Computed values

Cs2YAcO4 (P3m1) (start: r²SCAN) was studied in GW (G0W0@r²SCAN), where its theoretical band gap equals 4.5 eV.
Within hybrid DFT (HSE06), NaCuCO$_{3}$ (Pnma, No. 62) is found to have a theoretical band gap of 3.2 eV.
CsHTe (P4/nmm, No. 129) was studied in hybrid DFT (HSE06), where its theoretical smallest direct gap equals 2.69 eV.
Within DFT (r2SCAN), K$_{2}$NiF$_{6}$ (potassium hexafluoronickelate) (Fm$\bar{3}$m, No. 225) is found to have a ρ of 3.21 g/cm3 and an E$_{coh}$ per atom of 3.79 eV per atom.
NaCl-type thorium monophosphide was studied in r²SCAN+rVV10, where its magnetic moment per atom equals 0.0 μB per atom.
Within DFT (r2SCAN), Ac$_{2}$Zr$_{3}$O$_{9}$ (P$\bar{3}$c1, No. 165) is found to have an ε$_{inf}$ of 4.38, a lowest zone-centre optical mode frequency of -20 cm-1 and a wavenumber of the highest vibrational mode at the Brillouin zone center with TO–LO splitting of 837 cm-1.
Within DFT (r2SCAN), NaSnAs (Pca2$_{1}$, No. 29) is found to have a highest hole effective mass in any crystal direction of 0.86 m0, a separation ΔE between the top valence band and the next lower band at the hole band edge of 0.18 eV, a minimum interband spacing to the next-higher band over near-edge electron states of 0.00 eV, a closest approach in energy of the top valence band to the next lower band around the VBM of 0.00 eV and a max(⟨m$_{e}$*⟩, ⟨m$_{h}$*⟩) of 0.77 m0.
Pd$_{2}$AgH$_{2}$ (I4/mmm, No. 139) was studied in r²SCAN with the coupling to phonons, where its r2SCAN Sommerfeld coefficient equals 2.39 mJ/(mol K²).
Within DFT (r2SCAN), La$_{2}$BeO$_{4}$ (Pnma, No. 62) is found to have an electronic part of the relative permittivity at the r²SCAN level of 3.74.
Within PET-MAD, harmonic, on a structure that the potential relaxed and DFT didn't, SrCu4Sn2 (I4/mcm) (element: Sn) is found to have an rms displacement of Sn along one axis at 298 K from a machine-learned potential of 0.093 Å.
Within r²SCAN+rVV10 with independent particles and HSE06's gap, ScInOBr2 (Cmcm) is found to have an IPA optical dielectric constant of 4.95, a reciprocal dispersive power of 10.8, a polarization anisotropy of the absorption onset of 0.36 eV, a theoretical maximum solar cell efficiency for a film 500 nm thick of 4.5 % and an α(589 nm) of 0.00 per μm.
Within DFT (r2SCAN), Ag2PbSiS4 (Ama2) is found to have a magnetic moment per atom of 0.0 μB per atom.
Within the Bethe-Salpeter equation (on r²SCAN's bands), BrCl (P31) is found to have a lowest singlet exciton binding energy from the Bethe–Salpeter equation of 1.152 eV, a splitting between the lowest singlet and the lowest bright exciton of 0.000 meV, a total oscillator strength of the lowest bright exciton of 0.28 per nm³, a polarization-maximized oscillator strength of the lowest bright excitonic transition of 0.8 per nm³ and a singlet–triplet exchange splitting of the lowest exciton of 652.5 meV.
Within DFT (r2SCAN), BeSi$_{2}$CN$_{2}$ (Cm, No. 8) is found to have a m*$_{DOS}$,e of 0.37 m0, an effective electron mass m$_{n}$* in the direction of lowest mass of 0.27 m0, a heaviest principal electron mass of 0.62 m0, a splitting between the lowest and next conduction bands at the conduction band minimum of 4.26 eV, a hole DOS mass of 1.43 m0 and a minimum eigenvalue of the hole effective-mass tensor of 0.28 m0.
Within DFT (r2SCAN), CoSn$_{2}$ (cobalt distannide) (Fm$\bar{3}$m, No. 225) is found to have a magnetic moment per atom of 0.0 μB per atom.
half-Heusler ScPtSn was studied in DFT-PBEsol, where its volume equals 21 Å³ per atom. Measurements on ScPtSn (P-62c) find a volume of 19.13 Å³/atom (diffraction).
Within DFT (r2SCAN), Cs$_{4}$UO$_{5}$ (I4, No. 79) is found to have a magnetic moment per atom of 0.0 μB per atom.
K2NaB3O6 (C2/c) was studied in DFT (r2SCAN), where its E$_{form}$ equals -2.4 eV per atom.
Within DFT (r2SCAN), Zr$_{2}$AsPo$_{2}$ (R$\bar{3}$m, No. 166) is found to have a r2SCAN resistivity of a square wire of width 8 nm at 300 K of 55.8 micro-ohm cm.
Rh5CdZnIn37 (P4) was studied in DFT (r2SCAN), where its volume equals 24 Å³ per atom.
RbBF$_{4}$ (rubidium tetrafluoroborate) (R3m, No. 160) was studied in DFT (r2SCAN), where its ρ equals 3.04 g/cm3.
Sr$_{2}$CaAg$_{2}$O$_{5}$ (Immm, No. 71) was studied in r²SCAN+rVV10, where its E$_{form}$ equals -2.0 eV per atom.
Within r²SCAN, of the electrons alone, at long wavelengths, K$_{2}$Ta$_{2}$NiAs$_{4}$ (C222, No. 21) is found to have a linear birefringence of 1.225 and an index of refraction of 3.534.
Within r²SCAN+rVV10, SrIrH$_{7}$ (P2$_{1}$/m, No. 11) is found to have a volume of 10 Å³ per atom.